Q: What does PBE give for orthorhombic Cd5S3SeTe in Imm2?
A: The volume is 29 Å³/atom.

Task: estimate the optB88-vdW result for tetragonal ZnPbS2 in P4mm.
Answer: volume 24 Å³/atom

Task: estimate the MACE-MPA-0 (machine-learned potential) result for trigonal NbSi5C6 in P3m1.
Answer: volume 11 Å³/atom

Task: estimate the r2SCAN result for Pt4Pd2GeSi2 in Immm (+1.5% uniaxial strain along [010]).
Answer: volume 16 Å³/atom

Task: estimate the PBE+D3(BJ) result for monoclinic SbTaS4 in Cm.
Answer: volume 21 Å³/atom

Q: What does MACE-MPA-0 (machine-learned potential) give for CrTiN2 in P4/mmm?
A: The volume is 9 Å³/atom.

Q: What does PBEsol give for Nb3C2 in P63/mmc?
A: The volume is 13 Å³/atom.

Q: What does PET-MAD-S 1.6 (machine-learned potential) give for tetragonal WO3 in P4/nmm?
A: The volume is 14 Å³/atom.
In experiments on it, the volume is 13.83 Å³/atom (diffraction).

Task: estimate the PBE result for rutile-type FeF2 (uniaxial [100] strain of -1%).
Answer: volume 12 Å³/atom
Experimentally, unstrained FeF2 (P42/mnm) has a volume of 12.17 Å³/atom (diffraction).

Task: estimate the PBEsol result for tetragonal HfZrSe4 in P-4m2.
Answer: volume 23 Å³/atom

Q: What does PBEsol give for orthorhombic CsGeI2Br in Pmmm (uniaxial [100] strain of +1%)?
A: The volume is 38 Å³/atom.

Q: What does PBEsol give for tetragonal BaSrHfTiO6 in P4/nmm?
A: The volume is 13 Å³/atom.

Task: estimate the PBEsol result for tetragonal GeSc2Se2Te2 in I-4m2.
Answer: volume 25 Å³/atom

Q: What does SevenNet-l3i5 (machine-learned potential) give for cubic In4P3N in P-43m?
A: The volume is 23 Å³/atom.

Task: estimate the PET-OMAD-S (machine-learned potential) result for orthorhombic SiO2 in Fddd.
Answer: volume 14 Å³/atom
In experiments on SiO2 (P3221), the volume is 12.55 Å³/atom (diffraction).

Q: What does LDA give for zinc-blende GaN in F-43m?
A: The volume is 11 Å³/atom.
Experiment gives GaN (P63mc) a volume of 11.52 Å³/atom (diffraction).